crystal; symmetry; system; observed; theory; remark; result
alpha-SnO; P4/nmm; In substituting for Sn, 25% In; -; DFT (LDA); -; DOS near E_F (about ±0.4 eV) 0.165 states/eV per atom
wurtzite GaN; P63mc; (10-10) surface, 11.0 Å film; electron affinity 4.06 eV ((10-10) face, scanning tunnelling spectroscopy in vacuum); HSE06@PBE; -; electron affinity 3.67 eV
Pt3Bi2S2; I213; neutral vacant Bi site, 28 atoms per supercell, pure elements as reference; -; MACE-MPA-0 (machine-learned potential); -; defect formation energy 1.24 eV
GaAl3As4; Cc; -; -; DFT-PBEsol; -; volume per atom 22.9 Å³ per atom
Au3Ga3Sb2; Pmm2; -; -; PET-OMAD-S (machine-learned potential); -; E_form -0.04 eV per atom
FeCoPt2; Pmmm; -; -; EAM (force field); -; wavenumber of the lowest-lying optical phonon at the Brillouin zone centre (negative if imaginary) 70.33 cm-1
Cu5AuSn2; Amm2; neutral vacant Au site, 32 atoms per supercell; -; r2SCAN+SOC; -; DOS near E_F (about ±0.4 eV) 0.278 states/eV per atom
wurtzite InSb; P63mc; (10-10) surface, 16.1 Å film; InSb (F-43m): electron affinity 4.6 eV; DFT-HSE06; -; electron affinity 4.05 eV
VCoSi; I-4m2; neutral Co vacancy, under -1% of biaxial strain in the (001) plane (on the ordered crystal's own axes), 24-atom cell; -; DFT-PBEsol; doubtful: the moment doesn't fit the electron count, so bands are partly filled on this k-mesh; "theoretical max. energy gap near E_F 0.262 eV; theoretical energy gap between occupied and unoccupied states 0.000 eV"
Mn3Fe3Ge2; Amm2; neutral antisite Fe on the Ge sublattice (site 2 of 2), 32 atoms per supercell; -; DFT-PBE; doubtful; "mean outward NN displacement Δr around the defect -0.037 Å; largest displacement of a host atom 0.065 Å"
rock salt europous oxide; -; -; saturation moment per atom 3.35 μB (NaCl type, 0 K); DFT-PBEsol; -; magnetization M 3.45 μ_B/atom
AgSe; F-43m; (110) surface plane, film 6.3 angstroms in thickness; -; revPBE+D3(BJ); doubtful: it includes the strain energy of another functional's geometry; surface formation energy 0.63 J m-2
half-Heusler lithium zinc antimonide; -; substitutional Sn impurity at the Sb site, 1 in every 8 substituted; -; WC; doubtful; "net magnetic moment of the simulation cell (spin only) 0.008 Bohr magnetons; maximum local spin moment 0.001 Bohr magnetons"
MoReS2Te2; Imm2; In substituting for Mo, 1 in 4; -; r2SCAN+D3(BJ)-ATM; -; DOS near E_F (about ±0.4 eV) 0.379 states/eV per atom
ScNbSi2; Pmn21; -; -; PET-OMat-S+D3(BJ) (machine-learned potential); -; E_form -0.79 eV per atom
alpha-cristobalite silicon(IV) oxide; P41212; -; volume 14.36 Å³/atom (301 K, diffraction); non-SCC DFTB (tight binding); -; volume per atom 13.5 Å³ per atom
InAlO3; R3c; -; -; MACE-MPA-0 (machine-learned potential); without LO-TO splitting; ω_max(Γ) 650 cm-1
YInN2; I41/amd; (001) surface plane, film 9.4 angstroms in thickness; -; DFT-PBE; -; surface formation energy 0.96 J m-2
antiperovskite Fe3AlC; -; -; -; DFT-PBE; -; "DOS near E_F (about ±0.4 eV) 0.960 states/eV per atom; spin polarisation of the electronic states near the Fermi level -39.03 %; maximum local spin moment 0.903 Bohr magnetons"
EuSrAsI; R3m; -; -; PET-OMat-S (machine-learned potential); -; E_form -1.49 eV per atom
high-temperature lanthanum orthoborate; -; (010) surface plane, film 5.1 angstroms in thickness; -; DFT-PBE; -; surface formation energy 0.94 J m-2
CaScPt4; F-43m; neutral antisite Sc on the Ca sublattice, 24 atoms per supercell, pure elements as reference; -; DFT-PBEsol; -; defect formation energy -0.40 eV
TiWN2; Cm; neutral antisite W on the Ti sublattice (site 2 of 2), 24 atoms per supercell; -; DFT-PBE; -; DOS near E_F (about ±0.4 eV) 0.209 states/eV per atom
BaTi2As2O; P4/mmm; neutral antisite Ti on the As sublattice, 24 atoms per supercell, pure elements as reference; -; DFT-PBE; -; defect formation energy 4.59 eV